Calculated properties

PBEsol+DMFT predicts that Ca2NiPt3 (R-3m) has a computed E_gap of 0.0 eV.
HSE03 predicts that Rb2NaGaI4 (P2/m) has a computed E_gap of 3.6 eV.
DFT-HSE06 gives MgZn2O3 (I-4m2) a computed E_gap of 3.2 eV. Experiment gives MgZn2O3 (alloy, P63mc) a band gap of 3.99 eV (film, optical transmission).
DFT-PBEsol predicts that Ta2WSi2 (P4/mbm) has a computed E_gap of 0.0 eV.